At the PBEsol level, Pd2ZnBi [Fm-3m, No. 225] shows an elastic stiffness constant C44 of 9.83 GPa, a ν_VRH of 0.459, a vL (polycrystal) of 3.458 km s⁻¹, a transverse acoustic velocity vT in polycrystalline form of 0.954 km s⁻¹ and an elastic Debye temperature θD of 125.5 K.

At the BLYP level, SrCaHf2O6 [I-42m, No. 121] shows a hole effective mass (harmonic mean over directions) of 0.943 m₀.

At the PBE level, cubic trilithium antimonide (-1.2% (111) biaxial strain) shows a lattice parameter a of 6.499 Å, a density ρ of 3.450 g/cm³, a mean nearest-neighbour (NN) spacing of 2.806 Å, a shortest Li nearest-neighbour distance of 2.806 Å, a longest Li–neighbour distance in the first coordination sphere of 2.839 Å and an out-of-plane strain ε⊥ for the (111) orientation of 0.029 %. In the lab, unstrained Li3Sb (Fm-3m) shows a = 6.594 Å (powder X-ray diffraction). In the lab, unstrained Li3Sb (β, Fm-3m) shows a density of 3.29 g/cm³.

According to r²SCAN, CuNi3Ag2Sn2 [Pmm2, No. 25] has a density of states within about 0.2 eV of the Fermi energy of 0.508 states/eV per atom.

At the PBE level, sphalerite (zinc(II) sulfide) shows an average volume per atom of 20.0 Å³ per atom. As measured, it has a volume of 20.51 Å³/atom (diffraction).

According to r2SCAN+D3(BJ), Cd3Br4Cl2 [P-1, No. 2] (-2.4% (100) biaxial strain) has an average volume per atom of 26.9 Å³ per atom.

According to PBE, Ti4W2AlSn [R-3m] has a density of states within about 0.2 eV of the Fermi energy of 0.494 states/eV per atom.

According to r2SCAN+D3(BJ), PbCuS2 [P4/mmm, No. 123] (using the PbCuSe2 cell parameters) has a density of states within about 0.2 eV of the Fermi energy of 0.703 states/eV per atom and a mean Fermi speed of 4.216 10⁵ m/s.

According to PBE, NaAgClBr [R3m] (+3% biaxial strain in the (0001) plane) has a calculated minimum direct energy gap of 2.240 eV.

According to PBEsol, ZnHgTe2 [P-4m2, No. 115] (remark: doubtful: the gap is so narrow that the bands may be crossed or inverted) has a calculated minimum direct energy gap of 0.138 eV.

At the MACE-MPA-0+D3(BJ) (machine-learned potential) level, MgZn4O5 [R3m] shows an average volume per atom of 12.1 Å³ per atom.

According to PBE, Mo2CoS4 [C2/m, No. 12] has a shortest Co nearest-neighbour distance of 2.308 Å and a longest Co–neighbour distance in the first coordination sphere of 2.333 Å.

At the PBEsol level, YGaAlN3 [Cm, No. 8] shows an average volume per atom of 12.7 Å³ per atom.

At the PBE+D3(BJ) level, Mg2CaHgO4 [R3m] (at 5 GPa) shows a calculated band gap of 1.38 eV.

According to PBE+D3(BJ), In6TeSSe4 [Cm, No. 8] (-1.2% (001) biaxial strain) has a longest S–neighbour distance in the first coordination sphere of 2.611 Å and an out-of-plane strain ε⊥ for the (001) orientation of 2.689 %.

According to PBEsol, CoPt3Ni2 [P2/m, No. 10] has a density of states within about 0.4 eV of the Fermi energy of 1.326 states/eV per atom, a near-EF spin polarization of -38.92 % and a largest on-site spin moment of 1.892 μB.

At the r²SCAN level, trirutile Al2TeO6 shows a calculated minimum direct energy gap of 2.417 eV.

According to PBEsol, α-LiH2N [I-4] (at 6 GPa) has a softest optical mode frequency at q = 0 (negative if unstable) of 136.3 1/cm, a mean high-frequency relative permittivity of 3.019 and a n_avg (long-wavelength limit, mean over directions) of 1.738.

At the PBE+U level, V6Mo2FeO18 [C2, No. 5] shows a formation enthalpy of -2.24 eV per atom.

According to PBEsol, AgInCuSn [Pm, No. 6] (-1.2% (001) biaxial strain) (remark: doubtful) has an out-of-plane strain ε⊥ for the (001) orientation of 1.925 %.

At the PBE+D3(BJ) level, Re4S5Se3 [Pm, No. 6] shows a density of states within about 0.4 eV of the Fermi energy of 0.292 states/eV per atom.

At the PBE level, zirconium mononitride (ZrN) [P63/mmc, No. 194] shows a density of states within about 0.2 eV of the Fermi energy of 0.370 states/eV per atom.

According to Stillinger-Weber (force field), CdZnS2 [P-4m2, No. 115] has an incompressibility of 74 GPa.

At the optB86b-vdW level, CrFeAlSb [P21, No. 4] shows a largest on-site spin moment of 2.178 μB.

According to PBE, In2Ga3AlN6 [P3m1, No. 156] (-0.8% (11-20) biaxial strain) has an out-of-plane strain ε⊥ for the (11-20) orientation of 0.578 %.

According to PBE, a sheet of HfZrSe2Te2 (+6% uniaxial strain along the shortest lattice vector) has a lattice parameter a of 4.102 Å, a unit-cell edge length b of 6.627 Å, a mean nearest-neighbour (NN) spacing of 2.760 Å, a height difference Δz between the highest and lowest atoms of 3.609 Å, a shortest Se nearest-neighbour distance of 2.671 Å and a longest Se–neighbour distance in the first coordination sphere of 2.751 Å.

At the PBEsol level, ZrTi5N6 [C2/m, No. 12] shows a density of states within about 0.4 eV of the Fermi energy of 0.422 states/eV per atom.

According to LDA, rutile-type PdF2 [P42/mnm] has an average volume per atom of 12.7 Å³ per atom. Measurements on it find a volume of 13.64 Å³/atom (diffraction).

According to LDA, AlIn3N4 [Cm, No. 8] (-1.5% (010) biaxial strain) has an electron band mass of 0.10 m₀.

At the AM05 level, Ba2TiNbO6 [P4/mmm, No. 123] shows a density of states within about 0.2 eV of the Fermi energy of 0.198 states/eV per atom.

At the PBE0@PBE level, a sheet of In5GaSe6 (in-plane εxx = εyy = -1.5%) (remark: doubtful) shows an electron affinity of 3.65 eV.

According to EAM (force field), PdNi2 [I4/mmm] has an elastic stiffness constant C44 of 82.38 GPa, a ν_VRH of 0.340, a vL (polycrystal) of 4.721 km s⁻¹, a transverse acoustic velocity vT in polycrystalline form of 2.326 km s⁻¹ and an elastic Debye temperature θD of 336.1 K.